GeSSe (No. 24) by MACE-MPA-0 (machine-learned potential) => G<sub>VRH</sub> 12.93 GPa, Hill Young's modulus E<sub>H</sub> 32.17 GPa, VRH Poisson's ratio 0.244, polycrystalline longitudinal sound velocity 3.180 km/s, aggregate shear-wave velocity V<sub>S</sub> 1.851 km/s, Θ<sub>D</sub> (elastic) 203.9 K
orthorhombic perovskite BaPbO<sub>3</sub>, -0.5% uniaxial strain along [100] by PET-OMat-S+D3(BJ) (machine-learned potential) => strain energy 0.193 meV per atom, uniaxial normal stress (compression negative) -0.752 GPa
ordered In<sub>0.75</sub>Ga<sub>0.25</sub>As (No. 160) by DFT-PBEsol (remark: without LO-TO splitting) => highest optical phonon frequency at Γ 246 cm⁻¹
Gd<sub>3</sub>Au<sub>6</sub>Sn<sub>3</sub>Si<sub>2</sub> (No. 59) by PBE+U => cell volume per atom 21 Å³/atom
WSSe, free-standing 2D crystal, -1.6% biaxial strain in its plane by PBE0@PBE => calculated direct band gap 3.304 eV
ordered CuGa<sub>0.5</sub>Al<sub>0.5</sub>S<sub>2</sub> (No. 82) by DFT-PBE => hole effective mass m<sub>h</sub>* harmonically averaged over directions 0.526 mₑ
BiNiO3 (P4mm), at 6 GPa by SevenNet-0 (machine-learned potential) => cell volume per atom 11 Å³/atom
Ti<sub>3</sub>VSi<sub>4</sub> (No. 47) by TPSS => near-Fermi-level density of states (DOS, window half-width ≈ 0.2 eV) 0.637 states/eV per atom
ordered W<sub>0.5</sub>Mo<sub>0.5</sub>S<sub>1.75</sub>Se<sub>0.25</sub> (No. 6), -0.5% biaxial strain in the (001) plane by GFN1-xTB (tight binding) => hole effective mass m<sub>h</sub>* harmonically averaged over directions 0.825 mₑ, strain energy 0.565 meV per atom, average in-plane normal stress (+ tensile, − compressive) -1.054 GPa
Sr<sub>2</sub>TiSnO<sub>6</sub> (No. 225) by PBE0 => calculated direct band gap 5.458 eV
erniggliite (Tl<sub>2</sub>As<sub>2</sub>SnS<sub>6</sub>) by DFT-PBE => hole effective mass m<sub>h</sub>* harmonically averaged over directions 1.151 mₑ
Sr<sub>2</sub>Ca<sub>2</sub>Ni<sub>3</sub>F<sub>14</sub> (No. 189) by PBE+U => largest local spin magnetic moment μ<sub>spin</sub> 1.840 μ_B
Sr3ZrTi2O9 (P4/mmm), -1% biaxial strain in the (110) plane by DFT-r2SCAN (remark: doubtful) => hole effective mass m<sub>h</sub>* harmonically averaged over directions 1.261 mₑ
BiSbTe<sub>3</sub> (No. 10), +3% uniaxial strain along [010] by PBE+D3(BJ) (remark: doubtful) => strain energy 4.505 meV per atom
ordered Mg<sub>0.4</sub>Cd<sub>0.2</sub>Hg<sub>0.4</sub>Te (No. 119) by DFT (LDA) => a-axis lattice constant 4.562 angstrom, c-axis lattice parameter 31.78 angstrom, D<sub>calc</sub> 6.027 g/cc, mean nearest-neighbour distance 2.774 angstrom, shortest center-to-vertex distance in the Hg coordination polyhedron 2.794 angstrom, first-shell Hg bond distance (max.) 2.797 angstrom
In3GaAs2Sb2 (Cm) by PET-OMat-S (machine-learned potential) => formation enthalpy -0.2 eV/atom
osbornite (TiN) by DFT-PBE => cell volume per atom 10 Å³/atom [measured: volume 9.51 Å³/atom (diffraction)]
NaCl-type ZnTe by SevenNet-l3i5 (machine-learned potential) => E − E(P63mc, form 1) 299.4 meV per atom
ordered SnS<sub>0.25</sub>Se<sub>0.25</sub>Te<sub>0.5</sub>, free-standing 2D crystal, on the lattice of Ge4SSeTe2 by rev-vdW-DF2 => mean nearest-neighbour distance 2.788 angstrom, thickness between the outermost atoms 9.262 angstrom, mean first-shell distance ⟨R⟩ for the Sn site 2.843 angstrom
CsKHCl (No. 99), +1.2% uniaxial strain along [001] by DFT-PBEsol => low-frequency dielectric constant 6
In2AlAs3 (P3m1), on the lattice of In2GaAs3 by DFT-PBEsol => mean nearest-neighbour distance 2.544 angstrom, average distance from the Al site to its 4 nearest neighbors 2.514 angstrom
Au<sub>2</sub>CuAl (No. 119) by PET-MAD-S 1.6 (machine-learned potential) => incompressibility 138 GPa
Hf<sub>3</sub>Co<sub>3</sub>GeSi<sub>2</sub> (No. 174) by MACE-MPA-0 (machine-learned potential) (remark: without LO-TO splitting) => highest optical phonon frequency at Γ 389 cm⁻¹
B1 SiC by PET-MAD-S 1.6 (machine-learned potential) => cell volume per atom 8 Å³/atom [measured: SiC (R3m): volume 10.35 Å³/atom (diffraction)]
Ni<sub>4</sub>Al<sub>3</sub>Pt (No. 229) by PET-OMat-S (machine-learned potential) => cell volume per atom 12 Å³/atom
WS<sub>2</sub>, free-standing 2D crystal by DFT-PBE => electron affinity (EA) 3.9 eV
NaBiO<sub>2</sub> (No. 166), +4.5% biaxial strain in the (10-10) plane, other dimensions held by DFT-PBE => hole effective mass m<sub>h</sub>* harmonically averaged over directions 2.207 mₑ, strain energy 26.43 meV per atom, average in-plane normal stress (+ tensile, − compressive) 5.729 GPa
AlB2N2P (P3m1) by DFT-r2SCAN => hole effective mass m<sub>h</sub>* harmonically averaged over directions 0.364 mₑ, G<sub>VRH</sub> 138.7 GPa, Hill Young's modulus E<sub>H</sub> 343.2 GPa, elastic constant C<sub>11</sub> 388.4 GPa, elastic constant C<sub>12</sub> 171.8 GPa
Cu<sub>3</sub>SbS<sub>4</sub> (No. 217), on the lattice of Na3SbS4 by rSCAN (remark: doubtful: the gap is so narrow that the bands may be inverted) => hole effective mass m<sub>h</sub>* harmonically averaged over directions 4.659 mₑ
LaPtNiSi2 (I4mm) by revPBE => cell volume per atom 18 Å³/atom
ordered CdSn<sub>0.5</sub>Ge<sub>0.5</sub>O<sub>3</sub> (No. 146) by MACE-MPA-0+D3(BJ) (machine-learned potential) => G<sub>VRH</sub> 77.15 GPa, Hill Young's modulus E<sub>H</sub> 200.0 GPa, elastic constant C<sub>11</sub> 317.0 GPa, elastic constant C<sub>12</sub> 143.8 GPa, elastic constant C<sub>13</sub> 100.9 GPa, elastic constant C<sub>33</sub> 200.3 GPa
Mn<sub>3</sub>PtN (No. 166), +3% biaxial strain in the (10-10) plane, other dimensions held by DFT (LDA) => near-Fermi-level density of states (DOS, window half-width ≈ 0.4 eV) 1.272 states/eV per atom, largest local spin magnetic moment μ<sub>spin</sub> 2.323 μ_B